2H-molybdenum diselenide | r2SCAN+rVV10 | volume 20.6 Å³ per atom
orthorhombic Zr2TiN3 (space group #71) | GGA-PBEsol | volume 11.0 Å³ per atom
tetragonal Sr2Bi (space group #139) | r2SCAN+rVV10 | volume 38.7 Å³ per atom; vs experimental value: volume = 36.98 Å³/atom (diffraction)
rhombohedral Bi2GeTe4 (space group #166) | optB88-vdW | volume 33.3 Å³ per atom; vs experimental value: volume = 29.61 Å³/atom (diffraction)
tetragonal barium tungstate | r2SCAN+rVV10 | volume 16.5 Å³ per atom
tetragonal YZrGa (space group #139) | r2SCAN meta-GGA | volume 23.8 Å³ per atom
Sr7Mn4AlSb4O24 (space group P1) | r2SCAN meta-GGA | volume 12.6 Å³ per atom
trigonal CaZrNi2Si2 (space group #164) | r2SCAN meta-GGA | volume 17.1 Å³ per atom
monoclinic Mg5ZnO6 (space group #12) | HSE06 hybrid DFT | volume 9.3 Å³ per atom
monoclinic MgP2O6 (magnesium metaphosphate) (space group #15) | r2SCAN+rVV10 | volume 11.6 Å³ per atom
triclinic Li5Nb6O18 (space group #1) | HSE06 hybrid DFT | volume 11.0 Å³ per atom
tetragonal Rb2AlF5 (rubidium pentafluoroaluminate) (space group #123) | r2SCAN meta-GGA | volume 18.0 Å³ per atom
orthorhombic RbFeCl4 (rubidium tetrachloroferrate(III)) (space group #62) | r2SCAN+U+rVV10 | volume 29.7 Å³ per atom; vs experimental value: volume = 31.08 Å³/atom (293 K, diffraction)
orthorhombic ZrPdAs (space group #59) | r2SCAN meta-GGA | volume 17.2 Å³ per atom; vs experimental value: volume = 16.72 Å³/atom (diffraction)
Fe7Si4O16 (space group P-1) | r2SCAN+U | volume 11.1 Å³ per atom
rhombohedral Sc2GeTe4 (space group #166) | r2SCAN+rVV10 | volume 29.2 Å³ per atom
SrCd15Be8O24 (space group P1) | r2SCANh | volume 12.1 Å³ per atom
Sb2Se2S (space group R3m) | rev-vdW-DF2 | volume 26.2 Å³ per atom
rhombohedral Sr4MoO6 (space group #167) | r2SCAN+rVV10 | volume 14.9 Å³ per atom
Mg14Ag13 (space group Pm-3m) | r2SCAN meta-GGA | volume 18.2 Å³ per atom
trigonal Mg2ZrIr3 (space group #164) | r2SCAN meta-GGA | volume 15.8 Å³ per atom
tetragonal LaCdPO (space group #129) | HSE06 hybrid DFT | volume 19.9 Å³ per atom
rhombohedral Ni2CoTi3(PO4)6 (space group #146) | r2SCAN+U | volume 12.0 Å³ per atom
monoclinic Sm3Ru2Ge4 (space group #12) | r2SCAN meta-GGA | volume 20.6 Å³ per atom; vs experimental value: volume = 20.09 Å³/atom (diffraction)